In the lab, Pt2Ge (P-62m) shows a = 6.67, c = 3.52 Å (C22). According to B3LYP, Fe2P-type Pt₂Ge has a unit-cell edge length a of 6.821 angstrom and a unit-cell edge length c of 3.644 angstrom.
In experiments on IrO2 (P42/mnm), a = 4.499, c = 3.153 Å (rutile, 300 K, synchrotron powder XRD). According to GGA-PBE, rutile-type IrO₂ has a unit-cell edge length a of 4.531 angstrom and a unit-cell edge length c of 3.180 angstrom.